{"compound": "Ga3In3S2Se4", "space_group": "Cm", "system": "ultrathin sheet, 1-layer slab", "method": "r²SCAN+D3(BJ)", "E_form [eV per atom]": -0.63}
{"compound": "Ag", "space_group": "R-3m", "system": "(0001) surface, 21.3 Å film", "method": "vdW-DF-cx", "remark": "doubtful: it includes the strain energy of another functional's geometry", "surface energy σ [J m⁻²]": 1.16, "experimental value": "Ag (Fm-3m): mean surface energy 1.13 J/m² (solid-vapor)"}
{"compound": "GeSi", "space_group": "P1", "system": "neutral interstitial hydrogen atom (H_i), Ge-rich limit, 36-atom supercell", "method": "PET-OMat-S (machine-learned potential)", "energy of formation [eV]": 1.21}
{"compound": "GeZnSnO4", "space_group": "Imma", "method": "SevenNet-0 (machine-learned potential)", "mean atomic volume [Å³ per atom]": 13.4}
{"compound": "NNbTa (100) surface", "space_group": "P4/nmm", "system": "d_slab = 4.7 Å", "method": "GGA-PBEsol", "work function φ [eV]": 3.86}
{"compound": "S5SeSn3", "space_group": "R3", "method": "HSE06@PBE", "computed energy gap [eV]": 1.82}
{"compound": "rock-salt SSr (001) surface", "space_group": "Fm-3m", "system": "d_slab = 17.7 Å", "method": "GGA-PBEsol", "ionisation energy [eV]": 4.55}
{"compound": "anatase HfO2", "space_group": "I41/amd", "system": "neutral O vacancy, 30-atom cell", "method": "GGA-PBEsol", "computed largest E_g near the Fermi energy [eV]": 2.962, "computed energy separation between the highest filled and lowest empty states [eV]": 1.266, "experimental value": "undoped HfO2 (amorphous): band gap 5.7 eV (electron energy loss spectroscopy)"}
{"compound": "MoSSe3V", "space_group": "P3m1", "system": "neutral vanadium antisite on the molybdenum site, 24-site supercell", "method": "DFT-LDA", "electronic density of states near the Fermi level (within about 0.4 eV) [states/eV per atom]": 0.510, "spin polarization P close to the Fermi level [%]": -12.64, "net spin magnetisation per cell [Bohr magnetons]": 2.639, "highest spin moment of any atom [Bohr magnetons]": 0.696}
{"compound": "AlGaInN4Sc", "space_group": "P2/m", "system": "neutral indium antisite on the aluminum site (In_Al), 32-site supercell, all Δμ = 0 relative to the elemental phases", "method": "PET-OMat-S (machine-learned potential)", "energy of formation [eV]": 3.36}
{"compound": "TiGeO4", "space_group": "P-421m", "system": "neutral Ge vacancy, 24-atom cell", "method": "r²SCAN", "net spin magnetisation per cell [Bohr magnetons]": 4, "highest spin moment of any atom [Bohr magnetons]": 0.850}
{"compound": "F4MgZn", "space_group": "Cmmm", "system": "neutral magnesium vacancy defect (Vac_Mg), biaxially strained by -2% in the (001) plane (tetragonal {001}), cell of 24 atoms, relative to the elemental phases", "method": "WC", "remark": "doubtful: it includes the strain energy of another functional's geometry", "energy of formation [eV]": 12.05}
{"compound": "Ga2SeTe", "space_group": "R3m", "system": "ultrathin sheet, 3 ML", "method": "GLLB-SC", "computed min. direct gap [eV]": 1.219, "experimental value": "GaTe0.5Se0.5 (alloy, monoclinic, C2/m): band gap 1.8 eV (nanostructure, photoluminescence)"}
{"compound": "Al6InP7", "space_group": "Cm", "system": "neutral phosphorus vacancy defect (Vac_P) (site 5 of 7), 42-site supercell", "method": "PBEsol0", "remark": "doubtful", "computed largest E_g near the Fermi energy [eV]": 0.562, "net spin magnetisation per cell [Bohr magnetons]": 1}
{"compound": "CuO (101) surface", "space_group": "P4_2/mmc", "system": "d_slab = 7.6 Å", "method": "GGA-PBE", "surface energy σ [J m⁻²]": 0.67}
{"compound": "TiTa4VC4", "space_group": "C2/m", "method": "GGA-PBE", "electronic density of states near the Fermi level (within about 0.4 eV) [states/eV per atom]": 0.286}
{"compound": "WCrSi4", "space_group": "Cmmm", "system": "(100) surface, 8.9 Å film", "method": "SevenNet-0 (machine-learned potential)", "surface energy σ [J m⁻²]": 1.34}
{"compound": "C15 Au2Bi", "system": "neutral gold vacancy defect (Vac_Au), 24-site supercell", "method": "GGA-PBE", "average outward movement of the atoms coordinating the defect site [Å]": -0.109, "maximum host-atom displacement [Å]": 0.118}
{"compound": "Nb", "space_group": "Im-3m", "system": "V substituting for Nb, 1 in 32", "method": "GGA-PBE", "remark": "doubtful", "electronic density of states near the Fermi level (within about 0.4 eV) [states/eV per atom]": 1.396}
{"compound": "1T-Se2Sn", "system": "biaxially strained by -1% in the (0001) plane", "method": "rev-vdW-DF2", "lattice parameter along the a axis [Å]": 3.803, "c-axis lattice parameter [Å]": 6.158, "experimental value": "unstrained Se2Sn (CdI2 type (C6), P-3m1): a = 3.811 Å"}
{"compound": "HfO4Ti (010) surface", "space_group": "P2_1/m", "system": "d_slab = 5.8 Å", "method": "HSE", "CBM depth below vacuum [eV]": 2.82}
{"compound": "NbO4Ti", "space_group": "Imm2", "method": "r²SCAN", "remark": "doubtful", "electronic density of states near the Fermi level (within about 0.4 eV) [states/eV per atom]": 0.512}
{"compound": "NaSbSeTe (11-20) surface", "space_group": "R3m", "system": "d_slab = 4.2 Å", "method": "HSE06@PBE", "CBM depth below vacuum [eV]": 2.65}
{"compound": "CNZr2 (11-20) surface", "space_group": "R-3m", "system": "d_slab = 6.5 Å", "method": "GGA-PBEsol", "work function φ [eV]": 3.30}
{"compound": "C2NbTa", "space_group": "P-6m2", "system": "neutral interstitial tantalum (Ta_i), 32-site supercell", "method": "DFT-LDA", "electronic density of states near the Fermi level (within about 0.4 eV) [states/eV per atom]": 0.384}
{"compound": "O2Ti", "space_group": "Pnma", "method": "GGA-PBEsol", "lattice parameter along the a axis [Å]": 5.917, "lattice parameter b [Å]": 3.723, "c-axis lattice parameter [Å]": 9.008, "volumetric mass density [g cm⁻³]": 2.674, "avg. NN distance r_NN [Å]": 1.824, "shortest interatomic distance d_min [Å]": 1.769, "experimental value": "O2Ti (α): density 4.14 g/cm³"}
{"compound": "AuCuSn2 (11-20) surface", "space_group": "P312", "system": "d_slab = 11.0 Å", "method": "GGA-PBEsol", "work function φ [eV]": 4.35}
{"compound": "AlCl6Sc", "space_group": "R-3", "method": "PW91", "remark": "doubtful: it includes the strain energy of another functional's geometry", "E_form [eV per atom]": -1.80}
{"compound": "cubic GeMg2", "method": "r²SCAN", "lattice parameter along the a axis [Å]": 6.354, "experimental value": "a = 6.39 Å"}
{"compound": "In4Al3GaS2Se6", "space_group": "P3m1", "method": "revPBE+D3(BJ)", "remark": "doubtful: it includes the strain energy of another functional's geometry", "E_form [eV per atom]": -0.55}
{"compound": "Co2NiPt", "space_group": "Pmmm", "method": "r²SCAN", "electronic density of states near the Fermi level (within about 0.4 eV) [states/eV per atom]": 0.826, "spin polarization P close to the Fermi level [%]": -67.20, "highest spin moment of any atom [Bohr magnetons]": 2.060}
{"compound": "Mo2Si6W (001) surface", "space_group": "C222", "system": "d_slab = 19.7 Å", "method": "PET-MAD-S 1.6 (machine-learned potential)", "surface energy σ [J m⁻²]": 1.75}